Simulation summary

PET-OMat-S (machine-learned potential) gives Ca2TiMnO6 (P4/mmm) an arithmetic mean of the Voigt and Reuss shear moduli of 103.2 GPa, an E_VRH of 255.6 GPa, an elastic constant C11 of 307.3 GPa, an elastic constant C12 of 114.4 GPa, an elastic constant C13 of 80.35 GPa and an elastic constant C33 of 303.1 GPa.
PBEsol predicts that Rb2Mg8YLuSb8 (C2/m, No. 12) ((001) biaxial strain, ε∥ = +2%, ε⊥ = 0) has an electron effective mass of 0.27 m_e.
PBEsol gives Y2GeSiO7 (C2/m, No. 12) (ordered C2/m structure with 0% unlike-atom pairs) a configurational energy (Cm ordering taken as zero) of -0.789 meV atom⁻¹.
r2SCAN predicts that CoNi (P2/m, No. 10) has an average DOS within approximately ±0.2 eV of the Fermi level of 0.942 states/eV per atom, a spin polarization P close to the Fermi level of -72.00 % and a maximum local spin moment of 1.896 μ_B. When CoNi (alloy, Fm-3m) is measured, the ordered moment is 1.8 μB (for Co, neutron diffuse scattering).